First-principles data

HSE06 gives ThNCl in R-3m a theoretical least direct gap of 3.03 eV and a theoretical band gap with spin-orbit coupling of 2.97 eV. Experimentally, ThNCl (P4/nmm) has a band gap of 3.79 eV (UV-vis diffuse reflectance).
HSE06 predicts that BiCdS2Cl in Pnma has a theoretical least direct gap of 2.82 eV.
HSE06+D3 predicts that ordered CdSe0.75S0.25 in Pmn2_1 has a theoretical least direct gap of 1.78 eV, a theoretical band gap with spin-orbit coupling of 1.67 eV, a density of 5.55 g/cm³ and an energy above competing phases of 3 meV/atom.
HSE06 predicts that Cu2GeO3 in Cc has a theoretical least direct gap of 1.70 eV.
HSE06 predicts that K2CuNbSe4 in Fddd has a theoretical least direct gap of 2.68 eV.
HSE06 gives Ba3La2(CO3)5F2 in C2/m a theoretical least direct gap of 6.46 eV and a theoretical band gap with spin-orbit coupling of 6.39 eV.
HSE06 gives Ag2Ga2TeSe3 in C2 a theoretical least direct gap of 1.37 eV.
HSE06 predicts that Ag2MgGeTe4 in I-4 has a theoretical least direct gap of 1.12 eV.